sulvanite-type Cu3TaS4 (P-43m), I substituting for S, 1 in 16 / DFT (r2SCAN) / calculated max. energy gap near EF: 1.661 eV / calculated energy gap between occupied and unoccupied states: 0.000 eV [measured: undoped Cu3TaS4 (P-43m): band gap 2.83 eV (powder, optical spectroscopy)]
Al2PAs (R3m), Zn substituting for Al (next to 3 As and 1 P), 1 in 16 / PW91 (remark: doubtful: the moment doesn't fit the electron count, so bands are partly filled on this k-mesh) / calculated max. energy gap near EF: 1.124 eV / calculated energy gap between occupied and unoccupied states: 0.000 eV
Pb6SeS5 (C2/m, no. 12) / DFT-LDA / calculated max. energy gap near EF: 0.307 eV / calculated energy gap between occupied and unoccupied states: 0.307 eV
Mg3Cd3SeTe5 (P3m1, no. 156), Sb-for-Mg substitution (Sb_Mg) (site 2 of 3), substituted fraction x = 1/9 / DFT (PBEsol) (remark: doubtful: the moment doesn't fit the electron count, so bands are partly filled on this k-mesh) / calculated max. energy gap near EF: 0.770 eV / calculated energy gap between occupied and unoccupied states: 0.000 eV
GaAlAs2 (Cm, no. 8), neutral vacancy on the As sublattice (V_As) (site 6 of 8), supercell of 32 atoms / PBE+D3(BJ) / calculated max. energy gap near EF: 0.245 eV / calculated energy gap between occupied and unoccupied states: 0.000 eV
GeSe (Pnma, no. 62), neutral vacancy on the Se sublattice (V_Se), +2% biaxial strain in the (100) plane, 32-atom supercell / HSE06@PBE / calculated max. energy gap near EF: 0.928 eV / calculated energy gap between occupied and unoccupied states: 0.928 eV [measured: undoped GeSe (orthorhombic, Pnma): band gap 1.16 eV]
Ge2BiSbTe5 (R3m) / hybrid DFT (HSE06) / calculated max. energy gap near EF: 0.409 eV / calculated energy gap between occupied and unoccupied states: 0.409 eV
Mg3S2Se (P3m1), Te substituting for S (site 2 of 2), 1 in 8 / DFT-LDA / calculated max. energy gap near EF: 2.368 eV / calculated energy gap between occupied and unoccupied states: 2.368 eV